Computed values

Compound & Space group & Case & Functional & Remark & Result & experimental value \\
\hline
hcp silver & - & - & PBEsol & without LO-TO splitting & top optical phonon 178 cm⁻¹ & - \\
Li-Au compound LiAu$_5$ & F-43m, No. 216 & - & PBEsol & - & density of states within about 0.2 eV of the Fermi level 0.199 states/eV per atom; shear modulus (Hill average) 33.26 GPa; Young's modulus (Hill average) 91.41 GPa; elastic constant C11 146.7 GPa; elastic constant C12 108.4 GPa; elastic constant C44 48.13 GPa & - \\
L12 zirconium trialuminide & Pm-3m, No. 221 & - & r²SCAN & - & density of states within about 0.2 eV of the Fermi level 0.424 states/eV per atom; shear modulus (Hill average) 74.29 GPa; Young's modulus (Hill average) 182.3 GPa; elastic constant C11 196.7 GPa; elastic constant C12 68.58 GPa; elastic constant C44 82.03 GPa & ZrAl3 (tetragonal, I4/mmm): Young's modulus = 196 GPa \\
scandium indium nitride (Sc$_2$InN$_3$) & I4/mmm, No. 139 & [001] axis strained uniaxially by +2.4% & PBEsol & - & lattice constant a 3.178 Å; lattice constant c 13.99 Å; density 5.799 g/cm³; mean distance to the nearest neighbour 2.232 Å; shortest distance from Sc to its first shell of neighbours 2.225 Å; longest distance from Sc to its first shell of neighbours 2.362 Å & - \\
Li-Cu-Pb compound Li$_2$CuPb & F-43m, No. 216 & - & rVV10 & - & volume 17.3 Å³ per atom & - \\
ordered Ba$_{0.75}$Sr$_{0.25}$O & Pm-3m, No. 221 & - & PBEsol & - & shear modulus (Hill average) 41.30 GPa; Young's modulus (Hill average) 105.9 GPa; highest zone-centre vibration of the computed cell 218.3 cm⁻¹; Poisson's ratio (Hill average) 0.282; longitudinal speed of sound in a polycrystal 4.799 km/s; transverse speed of sound in a polycrystal 2.646 km/s & - \\
FeB-type titanium monoboride & - & - & SevenNet-0 (machine-learned potential) & - & volume 10.6 Å³ per atom & volume = 10.67 Å³/atom (diffraction) \\
Ca-Pb compound CaPb$_3$ & Pm-3m, No. 221 & - & PET-OMAD-S (machine-learned potential) & - & volume 28.7 Å³ per atom & volume = 29.25 Å³/atom (diffraction) \\
Mo-Ru compound MoRu$_3$ & P-6m2, No. 187 & - & MACE-MPA-0 (machine-learned potential) & - & volume 14.3 Å³ per atom & - \\
ordered Al$_{0.25}$Ga$_{0.75}$P & P-43m, No. 215 & - & PBEsol & - & density 3.702 g/cm³; mean distance to the nearest neighbour 2.358 Å; lattice constant a 5.446 Å; mean distance from Ga to its 4 nearest neighbours 2.357 Å; mean distance from Al to its 4 nearest neighbours 2.361 Å & - \\
Rb$_4$BrF$_3$ & Pm-3m, No. 221 & - & PBEsol & doubtful: the cell and its end members may not have kept one structure & energy of mixing from RbF and RbBr in the Fm-3m structure 152.0 meV/atom & - \\
rock-salt TiN & Fm-3m & +2.4% uniaxial strain along [001] & PBEsol & - & resistivity times mean free path, ρλ (in the basal plane) 5.906 10⁻¹⁶ Ω m²; resistivity times mean free path, ρλ (along c) 6.092 10⁻¹⁶ Ω m²; energy relative to the unstrained cell 9.769 meV/atom; uniaxial stress, positive in tension 12.97 GPa & - \\
wurtzite boron phosphide & - & [0001] axis strained uniaxially by +2% & PBEsol & - & bulk modulus 158 GPa & unstrained BP (F-43m): bulk modulus = 173 GPa \\
KO3Br & R3m & at 1.5 GPa & PBEsol & - & lowest optical phonon at the zone centre (negative if imaginary) 106.0 cm⁻¹ & - \\
c-boron nitride & - & (111) plane strained biaxially by +1% & non-SCC DFTB (tight binding) & - & volume 6.5 Å³ per atom & unstrained BN (F-43m): volume = 5.91 Å³/atom (diffraction) \\
Ru-Ir-Ni compound Ru$_2$IrNi & P-6m2, No. 187 & - & PBEsol & - & density of states within about 0.2 eV of the Fermi level 1.042 states/eV per atom; mean Fermi velocity 4.017 10⁵ m/s; shear modulus (Hill average) 149.2 GPa; Young's modulus (Hill average) 387.8 GPa; elastic constant C11 568.1 GPa; elastic constant C12 212.4 GPa & - \\